When GeS2 (Ibam) is calculated with HSE06, the calculated minimum direct energy gap is 3.13 eV.
We ran r2SCAN on MoBaF6 (P-1) and found that its formation enthalpy is -3.3 eV per atom.
We ran r2SCAN on W3TiLiSi8N16 (R3m) and found that its B_0 is 115 GPa.
When CuHfSb2 (I-42d) is calculated with HSE06+D3, the D_calc is 9.80 g/cm3 and the energy relative to competing phases is 440 meV/atom.
We ran r2SCAN on Bi2Ca7SiO6 (Cmcm) and found that its volume per atom is 20 Å³/atom.
When Sn3CaF12 (P1) is calculated with HSE06, the calculated minimum direct energy gap is 4.99 eV and the calculated band-gap energy (incl. SOC) is 4.69 eV.
When wurtzite InSb (P6_3mc) is calculated with the study of doping limits (r²SCAN+rVV10, against HSE06's band edges), the Fermi-level limit for hole doping, measured upward from the top of the valence band is -0.77 eV and the CBM energy minus n-type Fermi-level pinning energy is -0.71 eV.
Experimentally, TiO (C2/m) has a volume of 10.80 Å³/atom (diffraction) and a formation enthalpy of -519.61 kJ/mol, or -2.6927 eV/atom (s-A (low-temperature), 298 K). We ran RPBE on alpha-TiO (C2/m) (compare: structure) and found that its RPBE equilibrium volume is 11.12 Å³/atom, its RPBE enthalpy of formation ΔH_f at 0 K is -2.334 eV per atom and its maximum local magnetic moment (RPBE) is 0.00 μB.
When Rh11Gd5 (P3m1) is calculated with r2SCAN, the D_calc is 11.29 g/cm3, the energy relative to competing phases is 40 meV/atom, the cohesion energy is 5.65 eV per atom and the DOS at the Fermi level is 0.63 per eV per atom.
When Hf3S4 (P6_3/m) is calculated with r2SCAN, the formation enthalpy is -1.7 eV per atom.
When HgVTaC (P-3m1) is calculated with r2SCAN, the calculated band gap E_g is 0.0 eV.
We ran G0W0 from r²SCAN on MnFeH4 (P1) (start: r²SCAN) and found that its r2SCAN+G0W0 band gap is 1.14 eV, its minimum direct quasiparticle gap within a single spin channel (G_0W_0, r²SCAN starting point) is 1.26 eV, its exchange splitting of the conduction band minimum from G0W0 on top of r2SCAN is 0.21 eV and its VBM spin splitting from G0W0 with an r2SCAN starting point is 0.93 eV.
We ran r2SCAN on U3GeSi4 (Amm2) and found that its formation enthalpy is -0.4 eV per atom.
We ran LDA on Sc4Hf11NbN16 (P4/mmm) and found that its formation enthalpy is -2.2 eV per atom.
When RhOsY2 (Fm-3m) is calculated with r2SCAN, the shear elastic modulus is 55 GPa and the elastic modulus (E) is 144 GPa.
As measured, IrAs2 (P21/c) has a volume of 17.34 Å³/atom (diffraction). When IrAs2 (Fdd2) is calculated with r2SCAN, the volume per atom is 18 Å³/atom.